DFT results

With revTPSS, we obtain for ScInN2 (space group P-3m1) (remark: doubtful: it includes the strain energy of another functional's geometry) a ΔHf of -0.9 eV atom⁻¹.
Calculations on intermetallic MnAu2 (space group I4/mmm, tetragonal) ((001) plane strained biaxially by -1.5%) with PBE yield a magnetization M of 1.4 Bohr magnetons per atom. Measurements on unstrained MnAu2 (I4/mmm) find a saturation moment per atom of 1.16 μB (in a saturating field, field-induced ferromagnetic state, above 20 kOe).
With PET-MAD-S 1.6 (machine-learned potential), we obtain for the hafnium niobium titanium silicide HfNbTi2Si4 (space group Pmm2, orthorhombic) a ΔHf of -0.5 eV atom⁻¹.
Calculations on ordered BaZr0.5Hf0.5O3 (space group P4/mmm, tetragonal) (initial symmetry P4mm) with MACE-MPA-0 (machine-learned potential) yield a ΔHf of -3.5 eV atom⁻¹.
With GFN1-xTB (tight binding), we obtain for SiGe (space group Pmma) (-1.2% biaxial strain in the (100) plane) (remark: without LO-TO splitting) a highest optical phonon frequency at Γ of 441 cm⁻¹. In experiments on Si0.5Ge0.5 (diamond-type random alloy, Fd-3m), the highest zone-centre phonon is 490 cm⁻¹ (film, 300 K, Raman scattering).
Calculations on the yttrium ruthenium iron silicide Y2RuFeSi2 (space group P-4m2, tetragonal) with TPSS (remark: doubtful: it includes the strain energy of another functional's geometry) yield a ΔHf of -0.7 eV atom⁻¹.
With PBEsol, we obtain for Ga3Al3N2As4 (space group P3m1) a V/N of 18 Å³/atom.
Calculations on the indium gallium arsenide InGa2As3 (space group P3m1, trigonal) ((10-10) plane strained biaxially by +0.8%) with PBE0 (remark: doubtful: the step to a band edge, which was taken from another method's bands, may not hold here) yield a calculated electronic band gap of 1.1 eV.
Calculations on ordered CsSnCl1.5Br1.5 (space group P-4m2, tetragonal) with PET-OMAD-S (machine-learned potential) yield a lowest Γ-point phonon frequency excluding acoustic modes (imaginary reported as negative) of -54.88 cm⁻¹.
With PBE, we obtain for magnesium monoxide (space group Fm-3m, cubic) (+3% biaxial (001) strain at constant perpendicular cell length) a calculated electronic band gap of 3.9 eV. In experiments on unstrained MgO (Fm-3m), the band gap is 7.8 eV (direct).
Calculations on NaV2O5 (space group Pmmn) (at 6 GPa) with PBEsol yield a highest spin magnetic moment among all atomic sites of 0.074 μ_B.
With PET-OMat-S (machine-learned potential), we obtain for intermetallic CdZrBi2 (space group R-3m, rhombohedral) (remark: without LO-TO splitting) a highest optical phonon frequency at Γ of 169 cm⁻¹.
Calculations on arsenopyrite (iron arsenide sulfide) ((100) plane strained biaxially by -3%) with PBE (remark: doubtful) yield an electron band mass of 2.16 m_e.
With PBE, we obtain for the strontium calcium titanium oxide Sr2CaTi2O7 (space group I4mm, tetragonal) a hole effective mass (harmonic mean over directions) of 1.359 m_e.
With Stillinger-Weber (force field), we obtain for ordered Cd0.5Zn0.5Te (space group P3m1, trigonal) a V/N of 31 Å³/atom.
With PBE, we obtain for the copper scandium tungsten oxide CuScW2O8 (space group P2, monoclinic) a V/N of 12 Å³/atom.
Calculations on the yttrium gold silicide YAu2Si2 (space group I4/mmm, tetragonal) with MS2 (remark: doubtful: it includes the strain energy of another functional's geometry) yield a ΔHf of -0.5 eV atom⁻¹.
With PBE, we obtain for Hf3W3Ga2 (space group R32) (+1% biaxial strain in the (0001) plane) a density of electronic states g(E) within roughly 0.2 eV on either side of the Fermi level of 1.012 states/eV per atom, an E_strained − E_unstrained of 2.266 meV per atom and an average of the two in-plane principal stresses (tension taken as positive) of 2.158 GPa.
Calculations on fluorite-type copper dialuminide with LDA yield a density of electronic states g(E) within roughly 0.2 eV on either side of the Fermi level of 0.286 states/eV per atom and a mean magnitude of the group velocity on the Fermi surface of 11.29 10⁵ m/s.
With MACE-MPA-0+D3(BJ) (machine-learned potential), we obtain for BaTaSbO6 (space group F-43m) a bulk modulus B of 174 GPa.
Calculations on ordered Mg0.5Zn0.5O (space group R-3m, rhombohedral) with LDA+U yield an energy relative to the P-4m2 phase of -43.05 meV per atom.
With HSE06, we obtain for SrMg2CO (space group P3m1, trigonal) a calculated smallest valence-to-conduction band gap at the same k-point of 0.228 eV.
Calculations on the magnesium zinc oxide MgZn2O3 (space group Cmc21, orthorhombic) with PBEsol yield a maximum first-shell Zn–neighbour separation r_max of 1.986 angstrom.
Calculations on the strontium cadmium sulfide SrCd4S5 (space group R-3m, rhombohedral) with PET-OMAD-S (machine-learned potential) yield a ΔHf of -0.9 eV atom⁻¹.
Calculations on ordered Hf0.5Zr0.5O2 (space group R-3m, rhombohedral) with PBE (remark: doubtful: it includes the strain energy of another functional's geometry) yield a ΔHf of -3.4 eV atom⁻¹.
Calculations on AlB2N2P (space group P3m1) with revPBE yield an electron band mass of 0.41 m_e.
With PBEsol, we obtain for Hf2N2S (space group P63/mmc, hexagonal) (-4.5% biaxial (0001) strain at constant perpendicular cell length) a hole effective mass (harmonic mean over directions) of 0.406 m_e, an E_strained − E_unstrained of 95.22 meV per atom and an average of the two in-plane principal stresses (tension taken as positive) of -26.98 GPa.
With PBEsol, we obtain for antifluorite dimagnesium plumbide a V/N of 27 Å³/atom. Experiment gives it a volume of 26.62 Å³/atom (diffraction).
Calculations on intermetallic Mo2Al (space group Fm-3m, cubic) with PBE yield a V/N of 18 Å³/atom.
Calculations on ordered Ga0.25Al0.75N (space group P3m1, trigonal) (+0.8% axial strain in the [0001] direction) with r2SCAN yield a V/N of 11 Å³/atom.
Calculations on ordered In0.5Al0.5P0.5Sb0.5 (space group P3m1, trigonal) ((11-20) plane strained biaxially by +0.75%) with PET-OMAD-S (machine-learned potential) yield a V/N of 27 Å³/atom.
Calculations on PdCo3Ge2Si2 (space group Pm) with revPBE yield a ΔHf of -0.3 eV atom⁻¹.